DFT results

* ⅓ Br + ⅓ CH3 + ⅓ P on Si(111) at −2% strain: VASP (HSE06) E_vac − E_VBM 5.08 eV, EA 4.13 eV
* NiThN2 [P-421m]: r²SCAN crystal density 10.29 g/cm³, decomposition energy ΔEd (compound minus competing phases) 24 meV per atom, cohesion energy 6.11 eV/atom, DOS at EF 0.18 per eV per atom
* Mg4Cu3Sn4 [P-4m2]: r²SCAN crystal density 5.47 g/cm³, cohesion energy 3.00 eV/atom, DOS at EF 0.357 per eV per atom
* Rh₂Ru₂Te₃I₂ [R3m]: r2SCAN+rVV10 crystal density 8.46 g/cm³, cohesion energy 4.11 eV/atom, DOS at EF 0.53 per eV per atom
* Bi₂P₄O₁₃ [C2/c]: G0W0 with spin-orbit coupling calculated energy gap 6.53 eV
* InOCl [P4/nmm]: r2SCAN+rVV10 E_f -1.54 eV/atom
* Cu: the Cu(111) surface with 2 C and 2 O added, and 1 Cu removed, structure 802879: r²SCAN total energy change from the initial state -2.06 eV
* BaAu [Cmcm]: GGA-PBE volume per atom 34.4 Å3/atom; vs observed: BaAu (Pnma): volume 32.83 Å³/atom (diffraction)
* HoSbTe [Cmcm]: GGA-PBE crystal density 6.81 g/cm³, decomposition energy ΔEd (compound minus competing phases) 107 meV per atom, DOS at EF 0.10 per eV per atom
* LaZrSi [P4/nmm]: r²SCAN volume per atom 25.3 Å3/atom
* GaAs, doped with 10^19.4 cm⁻³ Be, grown at 750 °C with anion share 0.5 and 10^−1 bar of hydrogen, annealed at 400 °C: our DFT code (r2SCAN) log₁₀ of the valence-band hole concentration in cm⁻³ 19.40, dopant supersaturation -0.554 eV
* GaSb doped to 10^19.62 cm⁻³ with beryllium and grown at 400 °C with the anion chemical potential a fraction 0.45 of the way from the anion-poor to the anion-rich limit: HSE (33% exact exchange) defect energies in mass action (remark: an upper limit) compensating charge density (log10 of the value in cm⁻³) 12
* Ca₃BN₃ [P6₃/m]: HSE calculated Eg (direct) 2.30 eV
* MgInRhO₄ [Imma]: r²SCAN volume per atom 11.9 Å3/atom
* NaHf₄Tc₃Pd₂ [P4/mmm]: r²SCAN crystal density 11.67 g/cm³, cohesion energy 5.88 eV/atom, DOS at EF 0.706 per eV per atom
* CoBe3Al2 [R-3m], (01-12) surface: RPBE ΔE_Cl (RPBE) -1.73 eV, ΔE_ads(OH) at the RPBE level -1.77 eV, difference in adsorption energy (Cl minus OH) calculated with the RPBE functional 0.03 eV
* TlPb₂O₂Br [P2₁/m]: HSE06+D3 volume per atom 23.7 Å3/atom
* CuInS₂ doped to 10^19 cm⁻³ with magnesium and prepared at a growth temperature of 850 °C, a copper share of 1 and an anion share of 1: VASP (PBEsol) log₁₀ of the valence-band hole concentration in cm⁻³ 20.62, compensating charge density (log10 of the value in cm⁻³) 18.16, log10 of the solubility limit in cm⁻³ 20.46, dopant supersaturation -0.343 eV
* NbO2Br [Ama2]: r²SCAN volume per atom 18.0 Å3/atom
* NaNbO₂ [P6₃/mmc]: r²SCAN shear modulus 112 GPa, Young's modulus (Y) 273 GPa
* TiFeSb [F4̄3m]: GGA-PBE crystal density 7.06 g/cm³, decomposition energy ΔEd (compound minus competing phases) -16 meV per atom, cohesion energy 4.66 eV/atom, DOS at EF 0.83 per eV per atom
* LiMgTa₄O₁₂ [I4₁md]: r²SCAN crystal density 7.60 g/cm³, decomposition energy ΔEd (compound minus competing phases) 83 meV per atom, cohesion energy 6.76 eV/atom, DOS at EF 0.26 per eV per atom
* SrLaCuO₄ [I4mm]: r²SCAN largest atomic magnetic moment 0.77 Bohr magnetons, saturation magnetization 0.00 T, ferromagnetic stabilization energy relative to the lowest competing magnetic order -153 meV per magnetic atom
* Ti₂Hg₄N [P3̄m1]: r²SCAN E_f -0.60 eV/atom
* Os/Ru(0001) at 200 °C and 100 Pa: our DFT code (PBE) (remark: counted from water less hydrogen) O adsorbate energy -0.12 eV
* CsLi2H3 [Cmcm]: r²SCAN E_f -0.37 eV/atom
* Ca2P2Se6 [R-3]: r²SCAN magnetic moment per atom 0.00 Bohr magnetons per atom
* 900 °C-grown Ge with 10^19.23/cm³ Ga doping: our DFT code (r2SCAN) log₁₀ of the valence-band hole concentration in cm⁻³ 19.23, log10 of the solubility limit in cm⁻³ 20.94
* Th₇As₄O₈ [P2/m]: r²SCAN calculated Eg (direct) 0.82 eV
* K3ZnF5 [P4/mmm]: r²SCAN volume per atom 16.3 Å3/atom
* ZnTe, doped with 10^16.7 cm⁻³ As and 10^17.4 cm⁻³ O, grown at 700 °C with anion share 0.6: VASP (PBEsol with hybrid band edges) (remark: an upper limit) compensating charge density (log10 of the value in cm⁻³) 12
* LuNi₄Sn [F4̄3m]: GGA-PBE E_f -0.39 eV/atom